Q: What does rigid-ion Morse (force field) give for ordered Ge0.5Si0.5O2 in No. 65 (+0.8% (001) biaxial strain)?
A: The average volume per atom is 9.0 A^3/atom.

Task: estimate the non-SCC DFTB (tight binding) result for SiO2 in No. 1 (+0.5% (001) biaxial strain).
Answer: average volume per atom 16.3 A^3/atom
Experimentally, unstrained SiO2 (P1) has a volume of 14.74 Å³/atom (diffraction).

Q: What does PBEsol give for a two-dimensional structure of In2Ga4Se3S3 (uniaxial strain εxx = +1.5%, x ∥ shortest lattice vector)?
A: The calculated smallest direct gap is 1.982 eV.

Q: What does PBEsol give for β-LiPb in No. 221?
A: The average volume per atom is 21.5 A^3/atom.
Experiment gives it a volume of 21.84 Å³/atom (diffraction).

Task: estimate the SCAN result for fluorite-type CoSi2 (at 3 GPa).
Answer: average volume per atom 12.2 A^3/atom
In the lab, CoSi2 (Fm-3m) at ambient pressure shows a volume of 12.87 Å³/atom (diffraction).

Task: estimate the PBEsol result for a sheet of In6TeS5 (+1.5% uniaxial strain along a shortest lattice vector).
Answer: mean nearest-neighbor separation 2.545 Å, distance between the outermost atomic planes 5.475 Å, shortest S–neighbor distance in the first coordination shell 2.510 Å, distance from S to its farthest first-shell neighbor 2.541 Å and resulting in-plane strain in the transverse direction -0.409 %

Q: What does WC give for a two-dimensional structure of ZrSSe (in-plane εxx = εyy = +1.6%) (remark: doubtful)?
A: The ionization potential (IP) is 5.88 eV.

Q: What does PBE give for SrAl4 in I4/mmm (+1.5% uniaxial strain along [001])?
A: The average lateral strain is -0.407 %.

Task: estimate the MACE-MPA-0 (machine-learned potential) result for Li6CdZn in R-3m.
Answer: C44 8.72 GPa, Poisson's ratio from the Hill-averaged bulk and shear moduli 0.277, aggregate compressional wave velocity VP 3.466 km s⁻¹, aggregate shear-wave velocity VS 1.925 km s⁻¹ and elastic Debye temperature θD 244.9 K

Q: What does rSCAN give for GaAl2BN4 in No. 6 (remark: doubtful: it includes the strain energy of another functional's geometry)?
A: The formation energy is -1.08 eV atom⁻¹.

Q: What does SevenNet-0 (machine-learned potential) give for EuPdPtAs2 in P4/nmm (+1.5% biaxial strain in the (001) plane)?
A: The average volume per atom is 20.2 A^3/atom.

Q: What does PET-MAD-S 1.6 (machine-learned potential) give for V2CSi in No. 166?
A: The average volume per atom is 11.4 A^3/atom.

Task: estimate the PBEsol result for a two-dimensional structure of ordered AlTe0.5Se0.5.
Answer: min. optical phonon freq. at Γ (imag. as negative) 50.92 cm-1

Q: What does PBE give for CoNiO2 in R-3m (-3.6% biaxial strain in the (0001) plane, other dimensions held)?
A: The mean nearest-neighbor separation is 2.046 Å, the shortest Co–neighbor distance in the first coordination shell is 2.070 Å and the distance from Co to its farthest first-shell neighbor is 2.070 Å.

Q: What does LDA give for ordered Mg0.4Zn0.6O in No. 44 (-2.25% (001) biaxial strain)?
A: The calculated E_gap is 1.74 eV.
Experimentally, Mg0.4Zn0.6O (alloy, wurtzite, P63mc) has an optical gap of 4.35 eV (film, 298 K, approximate, excitonic absorption edge, barrier layers, optical transmittance).

Task: estimate the PBEsol result for In2NiSn in No. 225.
Answer: formation energy 0.29 eV atom⁻¹

Q: What does r2SCAN give for In2AlP2As in No. 156 (-3% (0001) biaxial strain)?
A: The conduction-band effective mass is 0.11 m_0.

Q: What does PET-OMAD-S (machine-learned potential) give for ordered W0.5Mo0.5O3 in No. 35 (under uniaxial strain of +3% in the [001] direction, other dimensions fixed)?
A: The E_strained − E_unstrained is 5.519 meV atom⁻¹ and the applied uniaxial stress (σ > 0 for tension) is 3.771 GPa.

Task: estimate the rev-vdW-DF2 result for Ge2SbScTe5 in P3m1 (-1% uniaxial strain along [1-100]).
Answer: average lateral strain 0.265 %

Q: What does PET-MAD-S 1.6 (machine-learned potential) give for ScZn2Te3F in No. 187?
A: The min. optical phonon freq. at Γ (imag. as negative) is 42.14 cm-1.

Task: estimate the rev-vdW-DF2 result for ordered W0.75Mo0.25SSe in No. 25 (at 2 GPa).
Answer: average volume per atom 18.5 A^3/atom

Q: What does r2SCAN give for ordered MgSi0.5Ge0.5O3 in No. 146?
A: The average volume per atom is 9.1 A^3/atom.

Task: estimate the r2SCAN result for CsCuCrF6 in C2/c.
Answer: calculated band gap on the k-point mesh, which may exceed the true gap (0 if below 0.1 eV) 1.12 eV

Task: estimate the PBEsol result for ZrVTi2Si4 in No. 65.
Answer: average volume per atom 14.7 A^3/atom

Q: What does PBEsol give for hcp Cu (-2.4% (11-20) biaxial strain)?
A: The εzz (z normal to the (11-20) plane) is 2.800 %.

Q: What does MACE-MPA-0 (machine-learned potential) give for open-framework Si (Si24) ([010] axis strained uniaxially by -2.4%)?
A: The E_strained − E_unstrained is 6.019 meV atom⁻¹ and the applied uniaxial stress (σ > 0 for tension) is -3.637 GPa.

Task: estimate the r2SCAN result for Sc3Ge2N3O4 in No. 119 (same cell size and shape as Sc3Si2N3O4).
Answer: directionally averaged hole effective mass (harmonic mean) 1.076 m_0

Q: What does PBEsol give for CoFe in No. 221?
A: The formation energy is -0.03 eV atom⁻¹.

Task: estimate the PBE result for CsBiZr2O6 in No. 123 (remark: doubtful: it includes the strain energy of another functional's geometry).
Answer: formation energy -2.45 eV atom⁻¹

Task: estimate the BLYP result for HfGeO4 in No. 65 (sheared by +3.6% between the [001] and [100] axes).
Answer: E_strained − E_unstrained 7.163 meV atom⁻¹ and shear component of the stress tensor 5.472 GPa

Task: estimate the PBE+U result for Na4FeGaO5 in No. 63.
Answer: largest single-site spin moment (m_max) 4.210 Bohr magnetons

Task: estimate the SevenNet-l3i5+D3(BJ) (machine-learned potential) result for RbNaHI in No. 99.
Answer: average volume per atom 33.2 A^3/atom